## Zn2Cd3S2Te3 (space group Imm2)
HSE06 results
volume: 28.6 Å³ per atom

## monoclinic SnCl2 (space group C2/m), (100) biaxial strain, ε = +2.4%
r²SCAN+rVV10 results
lattice constant a: 11.76 Å
lattice constant b: 4.267 Å
lattice constant c: 9.748 Å
density: 3.862 g/cm³
mean distance to the nearest neighbour: 2.739 Å
shortest distance from Cl to its first shell of neighbours: 2.624 Å
experimental value: unstrained SnCl2 (phase not stated): density 3.95 g/cm³ (orthorhombic)

## TiNbN (space group P4/nmm)
HSE06 results
remark: without LO-TO splitting
highest zone-center phonon: 618 cm⁻¹

## MoPdZn2 (space group P4/mmm)
PBEsol results
elastic Debye temperature: 345.8 K

## tetragonal In3Al2P5 (space group I-4m2), (001) biaxial strain, ε = +2%
r²SCAN+D4 results
computed smallest direct gap: 1.626 eV
experimental value: In3Al2P5 (alloy, P63mc): band gap 2.23 eV (nanostructure, 300 K, photoluminescence)

## monoclinic GeTi3O8 (space group P2/m)
HSE06 results
computed band gap: 3.17 eV

## tetragonal HfAlSe (space group P4/nmm), keeping the HfGaSe lattice
HSE06 results
density of states within about 0.2 eV of the Fermi level: 0.259 states/eV per atom

## alpha-Bi, +3% [1-100] uniaxial strain, lateral dimensions fixed
PBEsol results
density of states within about 0.2 eV of the Fermi level: 0.102 states/eV per atom
energy relative to the unstrained cell: 7.146 meV/atom
uniaxial stress, positive in tension: 2.157 GPa

## tetragonal HfTiAl2 (space group P4/mmm)
SevenNet-0 (machine-learned potential) results
remark: without LO-TO splitting
highest zone-center phonon: 263 cm⁻¹

## monoclinic LaGaSeS (space group Pm)
r²SCAN+D3(BJ) results
volume: 23.5 Å³ per atom

## Ca6GeO8 (space group Fm-3m)
vdW-DF3-opt2 results
volume: 13.9 Å³ per atom

## SiSn (space group Cm), at 3 GPa
HSE06 results
remark: doubtful
computed band gap: 0.24 eV

## orthorhombic Al5PAsSb3 (space group Imm2), under an applied pressure of 2 GPa
PBEsol results
remark: doubtful
mean electronic relative permittivity: 10.82
long-wavelength refractive index (mean over directions): 3.289

## monoclinic Ga2BN2Sb (space group Cm)
PBEsol results
computed band gap: 0.00 eV

## monoclinic Sn3Se4 (space group C2/m)
HSE12s+SOC results
density of states within about 0.2 eV of the Fermi level: 0.347 states/eV per atom

## cubic BaSi2 (space group P4332), uniaxial strain ε = +1% along [001]
PBEsol results
energy relative to the unstrained cell: 0.479 meV/atom
uniaxial stress, positive in tension: 0.614 GPa

## monoclinic TiTeSe (space group Cm)
r²SCAN+rVV10 results
volume: 25.1 Å³ per atom

## trigonal MgPb2Se3 (space group P-3m1)
r²SCAN results
volume: 26.5 Å³ per atom

## SrCu3O4 (space group Cmmm), -1.5% uniaxial strain along [010]
TM results
computed band gap: 0.00 eV

## rhombohedral Mg2CdZn2O5 (space group R-3m), uniaxial strain ε = -0.75% along [1-100]
PBEsol results
volume: 10.2 Å³ per atom

## tetragonal Ca3SnSe4 (space group P4/mmm), (001) biaxial strain, ε = -0.8%
HSE06 results
computed band gap: 0.66 eV

## delafossite YCuO2 (space group R-3m), biaxially strained by +2% in the (11-20) plane, cell otherwise fixed
HSE06 results
computed band gap: 3.91 eV
experimental value: unstrained YCuO2 (phase not stated): optical gap 3.5 eV

## cubic Sr2AuP (space group Fm-3m)
MS2 results
computed smallest direct gap: 1.111 eV

## BaTeWO6 (space group P3)
MS0 results
electron effective mass: 2.12 electron masses